AgCd2AlTe4 [I-42m] (-1.5% biaxial strain in the (001) plane) was studied in r²SCAN+D3(BJ)-ATM, where its mean atomic volume equals 32.2 A^3/atom.
Within HSE, Cd$_4$SSe$_3$ [R3m] is found to have a unit-cell parameter a of 4.297 angstrom, a c-axis lattice parameter of 42.16 angstrom, a volumetric mass density of 5.311 g/cc, an average distance from each atom to its closest neighbor of 2.616 angstrom, a smallest first-neighbour distance of selenium of 2.646 angstrom and a longest Se–X distance (X = first-shell neighbor) of 2.662 angstrom.
PbHgLi$_2$Te$_4$ [I$\bar{4}$2m] was studied in GGA-PBEsol, where its G$_H$ equals 6.78 GPa, its E$_{VRH}$ equals 18.74 GPa, its elastic stiffness c11 equals 36.70 GPa, its elastic stiffness c12 equals 26.83 GPa, its elastic stiffness c13 equals 21.58 GPa and its elastic stiffness c33 equals 28.81 GPa.
Ga$_2$LaBaO$_6$ [Fm$\bar{3}$m] was studied in HSE (remark: without LO-TO splitting), where its highest optical phonon frequency at Γ equals 731 cm⁻¹.
Within HSE, Al$_3$As$_2$Sb [I$\bar{4}$m2] is found to have an E$_{form}$ of -0.49 eV atom⁻¹.
NiIrBa$_2$O$_6$ [Fm$\bar{3}$m] (ε$_{biax}$ = +3% in the (001) plane, all other strains zero) was studied in PET-OMat-S (machine-learned potential), where its E$_{strain}$ equals 19.59 meV atom⁻¹ and its mean biaxial stress (tension positive) equals 7.002 GPa.
ScCo2Sn [Fm-3m] (+3% biaxial strain in the (001) plane) was studied in DFT-LDA, where its D(E) averaged from about 0.2 eV below to about 0.2 eV above E$_F$ equals 0.538 states/eV per atom, its Fermi-surface average of v$_F$ equals 3.158 10⁵ m/s, its spin polarization near E$_F$ equals 49.19 % and its largest local spin magnetic moment μ$_{spin}$ equals 0.598 μB. In the lab, unstrained ScCo2Sn (Fm-3m) shows an ordered moment of 0.55 μB (for Co, magnetization at 5 K).
iridium pernitride (IrN$_2$) [P2$_1$/c] (uniaxially strained by -1.2% along [010]) was studied in GLLB-SC, where its calculated direct band gap equals 1.214 eV.
Al$_2$NbTi [P4/mmm] was studied in HSE, where its D(E) averaged from about 0.2 eV below to about 0.2 eV above E$_F$ equals 0.423 states/eV per atom and its Fermi-surface average of v$_F$ equals 6.342 10⁵ m/s.
Ni$_3$Pt$_2$ [R$\bar{3}$m] was studied in MACE-MPA-0 (machine-learned potential), where its mean atomic volume equals 13.2 A^3/atom.
Sc$_2$AgLiSe$_3$Te [P1] was studied in vdW-DF-cx, where its calculated direct band gap equals 2.068 eV.
CdRuSrH$_6$ [R3m] was studied in WC, where its mean atomic volume equals 10.6 A^3/atom.
AlPGeS [P3m1] was studied in DFT-LDA, where its ε(0) equals 9.9.
Sr$_2$SeI$_2$ [P$\bar{3}$m1] was studied in optB88-vdW, where its E$_{form}$ equals -2.17 eV atom⁻¹.
InPt$_5$ [P$\bar{6}$2m] (+0.8% biaxial strain parallel to (0001)) was studied in GGA-PBEsol (remark: without LO-TO splitting), where its highest optical phonon frequency at Γ equals 183 cm⁻¹.
GaTi$_6$C [R$\bar{3}$] was studied in MACE-MPA-0 (machine-learned potential), where its G$_H$ equals 41.76 GPa, its E$_{VRH}$ equals 112.4 GPa, its elastic stiffness c11 equals 199.1 GPa, its elastic stiffness c12 equals 93.48 GPa, its elastic stiffness c13 equals 76.66 GPa and its elastic stiffness c33 equals 205.4 GPa.
BiSrPO$_6$ [P312] was studied in r²SCAN (remark: doubtful), where its directional harmonic mean hole mass ⟨1/m$_h$*⟩⁻¹ equals 4.497 mₑ.
Within GGA-PBEsol, AlRhNi$_2$ [P4/mmm] is found to have a D(E) averaged from about 0.2 eV below to about 0.2 eV above E$_F$ of 1.077 states/eV per atom, a Fermi-surface average of v$_F$ of 2.877 10⁵ m/s, a spin polarization near E$_F$ of -2.77 %, a G$_H$ of 86.26 GPa, an E$_{VRH}$ of 228.0 GPa and an elastic stiffness c11 of 267.4 GPa.
Within GGA-PBEsol, Mg2LaPtGa [I4mm] is found to have an E$_{form}$ of -0.63 eV atom⁻¹.
Sr$_2$GeSiN$_4$ [I$\bar{4}$] was studied in HSE, where its calculated E$_g$ equals 4.71 eV.
Zn$_5$S$_2$Se$_2$Te [R3m] was studied in Stillinger-Weber (force field) (remark: without LO-TO splitting), where its highest optical phonon frequency at Γ equals 430 cm⁻¹.
Cu3In2ScO6 [C2/m] was studied in SG4, where its CBM effective mass equals 0.62 mₑ.
CsNaSeF6 [#149] was studied in PET-MAD-S 1.6+D3(BJ) (machine-learned potential), where its elastic stiffness c11 equals 33.27 GPa, its elastic stiffness c12 equals 23.91 GPa, its elastic stiffness c13 equals 16.81 GPa, its elastic stiffness c33 equals 32.33 GPa and its elastic stiffness c44 equals 9.05 GPa.
Within OFR2, Pb$_5$C$_4$Ge [I$\bar{4}$m2] (+1% biaxial strain parallel to (001)) is found to have a D(E) averaged from about 0.2 eV below to about 0.2 eV above E$_F$ of 0.148 states/eV per atom.
Within SG4, Ga$_2$CdZr [P4/mmm] (1.5 GPa) is found to have a mean atomic volume of 17.6 A^3/atom.
Sc$_4$NO$_3$ [Pm$\bar{3}$m] was studied in SevenNet-0 (machine-learned potential), where its softest optical mode frequency at q = 0 (negative if unstable) equals 152.0 cm⁻¹.
ScSb$_3$SeTe$_5$ [Pm] was studied in rVV10 (remark: doubtful), where its directional harmonic mean hole mass ⟨1/m$_h$*⟩⁻¹ equals 0.164 mₑ.
Ca$_3$BAsO$_3$ [P6$_3$/mmc] was studied in SCAN+rVV10, where its CBM effective mass equals 0.29 mₑ.
manganese ditelluride (MnTe$_2$) [P6$_3$/mmc] was studied in r²SCAN+rVV10+SOC (remark: not the ground state), where its D(E) averaged from about 0.2 eV below to about 0.2 eV above E$_F$ equals 0.386 states/eV per atom, its largest local spin magnetic moment μ$_{spin}$ equals 3.738 μB and its maximum absolute m$_{orb}$ over all atomic sites equals 0.048 μB. When MnTe2 (cubic, Pa-3) is measured, the ordered moment is 5 μB (for Mn, 4.2 K).
Zn$_3$MgO$_4$ [P$\bar{4}$m2] (+2% biaxial strain parallel to (001)) was studied in GGA-PBEsol (remark: without LO-TO splitting), where its highest optical phonon frequency at Γ equals 573 cm⁻¹.
TiZrTe$_4$Br$_4$ [C2] was studied in BEEF-vdW, where its directional harmonic mean hole mass ⟨1/m$_h$*⟩⁻¹ equals 1.607 mₑ.
BaMnGa2Ge [P4/mmm] was studied in AM05, where its mean atomic volume equals 20.3 A^3/atom.